{"formula": "Ba3MgSi2O8", "sg": "P-3m1", "xc": "DFT (r2SCAN)", "density [g cm⁻³]": 5.18, "E_hull (compound itself excluded from the hull) [meV atom⁻¹]": 5, "E_coh [eV/atom]": 6.07}
{"formula": "FeMg2BaH6", "sg": "P-3m1", "xc": "DFT (r2SCAN)", "density [g cm⁻³]": 3.34, "E_coh [eV/atom]": 2.66}
{"formula": "LiLaTe2", "sg": "Pnma", "xc": "DFT (PBE)", "volume per atom [Å3/atom]": 34.9}
{"formula": "Sr2BN2(N3)", "sg": "C2/m", "xc": "DFT (r2SCAN)", "volume per atom [Å3/atom]": 18.1}
{"formula": "hexagonal ZrO", "xc": "DFT (PBE)", "volume per atom [Å3/atom]": 13.0, "observed": "ZrO (Fm-3m): volume = 12.33 Å³/atom (diffraction)"}
{"formula": "InBF4", "sg": "I-42m", "xc": "DFT (r2SCAN)", "magnetization M [μB per atom]": 0.00}
{"formula": "Mn2Li2O3", "sg": "I-4m2", "xc": "hybrid DFT (HSE06)", "computed band gap [eV]": 3.06}
{"formula": "ThI2Cl2", "sg": "I212121", "xc": "DFT (PBE)", "density [g cm⁻³]": 3.26, "E_hull (compound itself excluded from the hull) [meV atom⁻¹]": 48, "E_coh [eV/atom]": 4.04}
{"formula": "PdZrAs", "sg": "P-62m", "case": "no spin", "xc": "DFT (r2SCAN)", "E_form [eV/atom]": -0.97}
{"formula": "TlTaN2", "sg": "I-42d", "xc": "r2SCAN+rVV10", "density [g cm⁻³]": 9.23, "E_hull (compound itself excluded from the hull) [meV atom⁻¹]": 203, "E_coh [eV/atom]": 5.75}
{"formula": "LiCuO2", "sg": "Fd-3m", "case": "bands: r2scan, kelvin: 600", "xc": "r2SCAN+DMFT on the frontier bands at 600 K", "instantaneous local moment √⟨m_z²⟩ from DMFT for the frontier bands [μB]": 1.99}
{"formula": "BaZr2O5", "sg": "Cmmm", "xc": "hybrid DFT (HSE06)", "volume per atom [Å3/atom]": 14.3}
{"formula": "CuTlS", "sg": "P4/nmm", "xc": "DFT (r2SCAN)", "Debye-averaged speed of sound [km/s]": 1.22, "max. P-wave velocity V_P over all directions [km/s]": 2.81, "slowest speed of sound in any crystal direction [km/s]": 0.93, "Z_ac (polycrystalline) [MRayl]": 17.5, "minimum lattice thermal conductivity at 300 K (Cahill model) [W/mK]": 0.32}
{"formula": "FeF4", "sg": "P-42_1m", "xc": "r2SCAN+U", "magnetic energy difference ΔE = E_other − E_FM (lowest-energy other order) [meV per magnetic atom]": -3}
{"formula": "SnY3", "sg": "Pm-3m", "xc": "DFT (r2SCAN)", "maximum atomic magnetic moment μ_max [μB]": 0.54, "saturation magnetisation μ_0M_s [T]": 0.25, "spin polarization ratio at the Fermi energy (absolute value) [%]": 40, "magnetic energy difference ΔE = E_other − E_FM (lowest-energy other order) [meV per magnetic atom]": 29}
{"formula": "LaNaS2", "sg": "R-3m", "xc": "r2SCAN+rVV10", "magnetization M [μB per atom]": 0.00}
{"formula": "MoCsCl3", "sg": "C2/c", "xc": "r2SCAN+U+rVV10", "E_form [eV/atom]": -1.57}
{"formula": "K2SiO3", "sg": "Cmcm", "xc": "hybrid DFT (HSE06)", "E_form [eV/atom]": -2.38, "observed": "K2SiO3 (orthorhombic): formation enthalpy = -2.664 eV/atom"}
{"formula": "Sn2Ir2RuTi2", "sg": "R3m", "xc": "DFT (PBE)", "density [g cm⁻³]": 11.12, "E_hull (compound itself excluded from the hull) [meV atom⁻¹]": -54, "E_coh [eV/atom]": 6.11}
{"formula": "VLiCs3S5", "sg": "P-1", "xc": "DFT (r2SCAN)", "magnetization M [μB per atom]": 0.00}
{"formula": "Eu2BrF3", "sg": "P-3m1", "xc": "r2SCAN+U, with Eu²⁺ and U = 5 eV", "band gap calculated using r²SCAN+U with explicit 4f electrons [eV]": 3.10}
{"formula": "KHgBi", "sg": "P63/mmc", "xc": "hybrid DFT (HSE06)", "density [g cm⁻³]": 6.55, "E_hull (compound itself excluded from the hull) [meV atom⁻¹]": -58}
{"formula": "AgLiF2", "sg": "R-3m", "xc": "hybrid DFT (HSE06)", "E_form [eV/atom]": -2.02}
{"formula": "SnNa2F6", "sg": "P4_2/mnm", "xc": "DFT (r2SCAN)", "rigidity modulus [GPa]": 17.8, "Young's modulus E [GPa]": 47}